Simulation summary

Q: What does PBEsol give for cubic Rb2HfCl6 [Fm-3m] (lattice parameters set to Cs2HfCl6 values) (remark: without LO-TO splitting)?
A: The top zone-centre optical mode is 330 cm^-1.

Task: estimate the revPBE result for hexagonal MnSe [P6_3/mmc] (8 GPa) (remark: not the ground state; doubtful; without LO-TO splitting).
Answer: top zone-centre optical mode 237 cm^-1

Q: What does PET-MAD-S 1.6 (machine-learned potential) give for monoclinic ordered Sc0.75Ga0.25N [Pm] (remark: without LO-TO splitting)?
A: The top zone-centre optical mode is 657 cm^-1.

Task: estimate the PBE+D3(BJ) result for 1T-HfSe2 [P-3m1] (+3% (0001) biaxial strain) (remark: without LO-TO splitting).
Answer: top zone-centre optical mode 204 cm^-1

Q: What does PBE+D3(BJ) give for cubic InS [Fm-3m] (lattice parameters set to InSe values) (remark: without LO-TO splitting)?
A: The top zone-centre optical mode is 66 cm^-1.
When unstrained InS (Pnnm) is measured, the highest zone-centre phonon is 317.6 cm⁻¹ (single crystal, 300 K, Raman scattering).

Q: What does rigid-ion Morse (force field) give for Ba2CaTi3O9 [P4/mmm] (remark: without LO-TO splitting)?
A: The top zone-centre optical mode is 770 cm^-1.

Q: What does MACE-MPA-0 (machine-learned potential) give for trigonal Hg2AsCl [P3m1] (remark: without LO-TO splitting)?
A: The top zone-centre optical mode is 186 cm^-1.

Q: What does PET-OMat-S (machine-learned potential) give for trigonal Ga3P2Sb [P3m1] (lattice parameters set to In3P2Sb values) (remark: without LO-TO splitting)?
A: The top zone-centre optical mode is 266 cm^-1.
As measured, Ga3P2Sb (alloy, F-43m) has a highest zone-centre phonon of 335 cm⁻¹ (film, Raman scattering).